compound; space group; system; theory; remark; result; measured
ordered MgSe0.4Te0.6; I-4m2, tetragonal; -; LDA; -; cell volume per atom 30.1 A^3/atom; -
Ni2Cu2CdGe; P-6m2; -; PET-OMat-S (machine-learned potential); -; "GH 24.26 GPa; Hill Young's modulus EH 68.57 GPa; elastic stiffness c11 187.5 GPa; elastic stiffness c12 142.7 GPa; elastic stiffness c13 70.90 GPa; elastic stiffness c33 243.9 GPa"; -
Ba2HgO4Zn; P4/mmm, tetragonal; +2% biaxial strain parallel to (001), zero out-of-plane strain; MACE-MPA-0 (machine-learned potential); -; lowest zone-centre optic mode frequency (negative when imaginary) 34.90 cm^-1; -
Cl6MnNi2; -; atomically thin sheet; HSE06; -; ionization energy 7.59 eV; -
HfO8Ta2Zr; C222, orthorhombic; -; CHGNet 0.3.0 (machine-learned potential); -; cell volume per atom 13.9 A^3/atom; -
CN5V6; P2/m, monoclinic; -; r2SCAN; -; "shortest center-to-vertex distance in the N coordination polyhedron 2.047 Å; longest N–neighbour distance in the first coordination sphere 2.114 Å"; -
θ-alumina; C2/m, monoclinic; -2% equibiaxial strain in (001); PBEsol; -; "longest O–neighbour distance in the first coordination sphere 1.966 Å; out-of-plane strain normal to (001) 1.263 %"; -
NbSi6TaW; I4mm, tetragonal; -; PET-OMat-S (machine-learned potential); -; lowest zone-centre optic mode frequency (negative when imaginary) 106.4 cm^-1; -
InO2ScSe; P2/m, monoclinic; at 20 gigapascals; PBEsol; -; "lattice constant a 3.944 Å; lattice parameter b 3.262 Å; c 5.764 Å; ρ 6.363 g/cc; average nearest-neighbor distance ⟨dNN⟩ 2.096 Å; shortest center-to-vertex distance in the Sc coordination polyhedron 1.941 Å"; -
SMoO6; P4/mbm; -; PBEsol; -; formation energy -1.05 eV/atom; -
PbAl2HfO6; P4/mmm; at 2 GPa; PBEsol; -; average electron effective mass 0.48 m_0; -
ordered Ge0.5Si0.5O2; R-3m, rhombohedral; -; PBE; -; cell volume per atom 19.2 A^3/atom; -
NiCu; Pm-3m; -; MEAM (force field); -; cell volume per atom 11.3 A^3/atom; -
Cd2N2Zn; I4/mmm, tetragonal; uniaxially strained by -1.5% along [110]; PBEsol; -; "lattice constant a 3.369 Å; c 12.71 Å; ρ 7.325 g/cc; average nearest-neighbor distance ⟨dNN⟩ 2.050 Å; shortest center-to-vertex distance in the Zn coordination polyhedron 1.839 Å; longest Zn–neighbour distance in the first coordination sphere 1.839 Å"; -
Fe5Co4Pd; P4/m; -; EAM (force field); without LO-TO splitting; highest-frequency Γ mode without LO–TO splitting 294 cm^-1; -
ordered W0.5Mo0.5N; P3m1, trigonal; -1.6% equibiaxial strain in (0001); LDA; -; average DOS within approximately ±0.2 eV of the Fermi level 0.356 states/eV per atom; -
BaO6SrTiZr; Pmm2, orthorhombic; uniaxially strained by +0.75% along [001]; PBE; -; cell volume per atom 14.0 A^3/atom; -
Cu2InGaO4; P-3m1; +2.4% uniaxial strain along [1-100]; MACE-MPA-0 (machine-learned potential); -; "strain-induced change in total energy 2.893 meV/atom; applied uniaxial stress (σ > 0 for tension) 2.921 GPa"; -
NbSTe2Y2; P-3m1, trigonal; -; SCAN; doubtful: it includes the strain energy of another functional's geometry; formation energy -1.13 eV/atom; -
Ca2LaLiO12Ti4; I4/mmm, tetragonal; at 16 gigapascals; LDA; -; ΔV/V0 -6.540 %; -
ZrSb2; Fddd; -1.5% biaxial strain in the (100) plane; MACE-MPA-0 (machine-learned potential); -; cell volume per atom 22.6 A^3/atom; unstrained ZrSb2 (Pnnm): volume 24.13 Å³/atom (diffraction)
BaCaZr2O6; P4/mmm; -; r2SCAN; -; formation energy -3.55 eV/atom; -
ordered Ta0.5Nb0.5Ru; P4/mmm, tetragonal; +2.25% equibiaxial strain in (001); PBEsol; -; cell volume per atom 15.8 A^3/atom; -
Bi2LaNd; R-3m, rhombohedral; -3% equibiaxial strain in (0001); PBE; doubtful; "average DOS within approximately ±0.2 eV of the Fermi level 0.945 states/eV per atom; spin polarization near the Fermi level 71.47 %"; -